Computed values

SrMgSe2 [P4/mmm] by r²SCAN => cell volume per atom 26 A^3/atom
L12 Pb3La, -2% biaxial strain in the (001) plane by r²SCAN+SOC => cell volume per atom 30 A^3/atom [experimental value: unstrained Pb3La (Pm-3m): volume 30.16 Å³/atom (diffraction)]
Sn4Si4C5Ge3 [#156], +2.4% biaxial strain in the (0001) plane by rev-vdW-DF2 => cell volume per atom 18 A^3/atom
Y2GaSc2N5 [#139], +1% uniaxial strain along [100] by GGA-PBEsol => cell volume per atom 12 A^3/atom
rubidium hexafluoroarsenate [#148], at 3 GPa by PBE+D3(BJ) => cell volume per atom 15 A^3/atom
CdZn2Se3 [P3m1], +0.5% uniaxial strain along [11-20] by r²SCAN => cell volume per atom 25 A^3/atom
FeB-type titanium monoboride by GGA-PBEsol => cell volume per atom 10 A^3/atom [experimental value: volume 10.67 Å³/atom (diffraction)]
Pb4ZrO6 [R-3c] by GGA-PBEsol => cell volume per atom 16 A^3/atom
NiHfSi [#62] by GGA-PBE => cell volume per atom 15 A^3/atom
ordered Sn0.25Si0.75O2 [#160] by SevenNet-l3i5 (machine-learned potential) => cell volume per atom 20 A^3/atom
ordered Sc0.8Ga0.2N [#166] by GGA-PBE => cell volume per atom 11 A^3/atom
CuRh2 [#140] by GGA-PBE => cell volume per atom 14 A^3/atom
PZT 50/50 [#25] by GGA-PBEsol => cell volume per atom 14 A^3/atom
ordered Ga0.5Al0.5Sb [#8], +1.6% uniaxial strain along [001] by LDA => cell volume per atom 28 A^3/atom
HfV2Si [#225], +3% uniaxial strain along [001] by MACE-MPA-0 (machine-learned potential) => cell volume per atom 15 A^3/atom
In7NP6 [#44] by GGA-PBEsol => cell volume per atom 24 A^3/atom
Re3WSe2Te6 [#156] by rVV10 => cell volume per atom 26 A^3/atom
Al2B3N3P2 [Cm], at 10 GPa by SevenNet-0 (machine-learned potential) => cell volume per atom 9 A^3/atom
Sn3HfO8 [#42], at 3 GPa by MACE-MPA-0 (machine-learned potential) => cell volume per atom 29 A^3/atom
NbWSe3Te [P3m1] by r²SCAN+rVV10 => cell volume per atom 23 A^3/atom
ordered Ge0.4Si0.6 [#12] by GGA-PBEsol => cell volume per atom 21 A^3/atom
Ta2CN [P3m1], -1% biaxial strain in the (0001) plane by r²SCAN => cell volume per atom 13 A^3/atom
Sn2HfPb3O9 [#65] by GGA-PBE => cell volume per atom 14 A^3/atom
HfTi5N6 [C2/m], +0.8% biaxial strain in the (010) plane by LDA => cell volume per atom 10 A^3/atom
ordered Sn0.375Si0.125Ge0.5 [#156], +2% uniaxial strain along [0001] by GFN1-xTB (tight binding) => cell volume per atom 27 A^3/atom
Au3Ag3Sn2 [Pmm2], -0.8% uniaxial strain along [010] by PET-OMAD-S (machine-learned potential) => cell volume per atom 19 A^3/atom
ZnCd2NiMg2 [#22], +1% uniaxial strain along [100] by vdW-DF2 => cell volume per atom 19 A^3/atom
HgPNI2 [Amm2], at 4 GPa by optB88-vdW => cell volume per atom 27 A^3/atom
TmVSi2O7 [Cmme] by PBE+U => cell volume per atom 11 A^3/atom
WSnO5 [#5] by r²SCAN => cell volume per atom 12 A^3/atom
tungsten carbide [#63] by GGA-PBEsol => cell volume per atom 11 A^3/atom [experimental value: WC (P-6m2): volume 10.38 Å³/atom (300 K, diffraction)]
TaWSe4 [#187] by rev-vdW-DF2 => cell volume per atom 21 A^3/atom